{"compound": "szomolnokite (H2FeSO5)", "space_group": "C2/c", "measured": "a = 7.086, b = 7.554, c = 7.78 Å (monoclinic kieserite type (alpha), single crystal, 293 K, C2/c setting, single-crystal XRD, on the paper's own axes), density 2.97 g/cm³ (szomolnokite, 298 K)", "method": "DFT (r2SCAN)", "remark": "not the ground state", "a-axis lattice constant [angstrom]": 6.954, "b-axis lattice constant [angstrom]": 7.626, "unit cell dimension c [angstrom]": 7.588, "volumetric mass density [g/cm³]": 3.125, "average nearest-neighbor distance [angstrom]": 1.375, "∠(a, c) of the conventional cell [deg]": 116.2}
{"compound": "NaFeTi3O8", "space_group": "Cm", "method": "DFT (r2SCAN)", "highest spin moment of any atom [μB]": 4.050}
{"compound": "RuZrCa2O6", "space_group": "No. 225", "method": "SevenNet-0 (machine-learned potential)", "lowest zone-centre optic mode frequency (negative when imaginary) [cm⁻¹]": -230.8}
{"compound": "MnEuSb2", "space_group": "No. 139", "method": "DFT-PBE", "remark": "not the ground state", "volumetric mass density [g/cm³]": 7.281, "average nearest-neighbor distance [angstrom]": 2.966, "a-axis lattice constant [angstrom]": 4.404, "unit cell dimension c [angstrom]": 21.18, "Eu-site bond length averaged over the 12 nearest neighbours [angstrom]": 3.412}
{"compound": "L12 Ni3Cu", "system": "6 GPa", "method": "LDA (VWN)", "mean Fermi speed [10⁵ m/s]": 2.461, "highest spin moment of any atom [μB]": 0.419}
{"compound": "HgCu5", "space_group": "No. 156", "method": "PET-OMAD-S (machine-learned potential)", "ΔEf [eV atom⁻¹]": 0.2}
{"compound": "MnPS3", "system": "2D sheet", "method": "WC", "remark": "not the ground state", "calculated electronic band gap [eV]": 0.0}
{"compound": "HfF4", "space_group": "No. 13", "method": "PBE+D3(BJ)", "remark": "doubtful", "∠(a, c) of the conventional cell [deg]": 115.1}
{"compound": "AgNi3Li3O8", "space_group": "No. 166", "system": "15 GPa", "method": "DFT-PBEsol", "volume per atom [Å3/atom]": 8}
{"compound": "cubic PbRbI3", "system": "fixed CsPbI3 cell", "method": "DFT-PBE", "directional harmonic mean hole mass ⟨1/mh*⟩⁻¹ [m₀]": 0.149}
{"compound": "SiO2", "space_group": "No. 141", "measured": "SiO2 (quartz, P3121): band gap 9.0 eV (approximate)", "method": "WC", "calculated electronic band gap [eV]": 5.8}
{"compound": "ZrTiO4", "space_group": "I-4m2", "measured": "ZrTiO4 (alloy, Pbcn): formation enthalpy -2024 kJ/mol, or -3.496 eV/atom (298.15 K, oxide-melt solution calorimetry)", "method": "DFT-PBEsol", "ΔEf [eV atom⁻¹]": -3.3}
{"compound": "Gd2O3", "space_group": "No. 115", "measured": "Gd2O3 (Ia-3): density 7.61 g/cm³", "method": "DFT-PBEsol", "volumetric mass density [g/cm³]": 7.561, "average nearest-neighbor distance [angstrom]": 2.286, "a-axis lattice constant [angstrom]": 3.787, "unit cell dimension c [angstrom]": 5.550, "shortest Gd nearest-neighbor distance [angstrom]": 2.242}
{"compound": "hexagonal perovskite MgCsCl3", "system": "+1% biaxial strain in (0001), no Poisson relaxation", "method": "DFT-PBE", "remark": "without LO-TO splitting", "highest optical phonon frequency at Γ [cm⁻¹]": 360}
{"compound": "NaLiO", "space_group": "P63/mmc", "method": "HSEsol", "calculated electronic band gap [eV]": 5.1}
{"compound": "willemite-II Si3N4", "space_group": "I-43d", "system": "+3% biaxial strain in the (001) plane, other dimensions held", "measured": "Si3N4 (amorphous): electron mass 0.5 m_e (film, approximate value)", "method": "GFN1-xTB (tight binding)", "average electron effective mass [m₀]": 0.78}